DFT results

* BaK2O2 (space group P-3m1): vdW-DF-cx volume per atom 21 Å^3/atom
* orthorhombic SiS2 (space group Ibam): PET-OMat-S+D3(BJ) (machine-learned potential) volume per atom 24 Å^3/atom; vs expt.: volume = 24.65 Å³/atom (diffraction)
* HfInZn (space group P4/nmm): PET-MAD-S 1.6 (machine-learned potential) volume per atom 20 Å^3/atom
* Zn7S4TeSe2 (space group Cm): Stillinger-Weber (force field) volume per atom 22 Å^3/atom
* yttrium orthoaluminate (space group R-3c): DFT-r2SCAN volume per atom 10 Å^3/atom; vs expt.: YAlO3 (P63/mmc): volume = 12.34 Å³/atom (diffraction)
* Ag2Pd3Ni5 (space group C2): GAM volume per atom 14 Å^3/atom
* HfSc2MgO6 (space group R-3): r2SCAN+D3(BJ)-ATM volume per atom 12 Å^3/atom
* LaHBrI (space group P63mc): HSE06+D3 volume per atom 28 Å^3/atom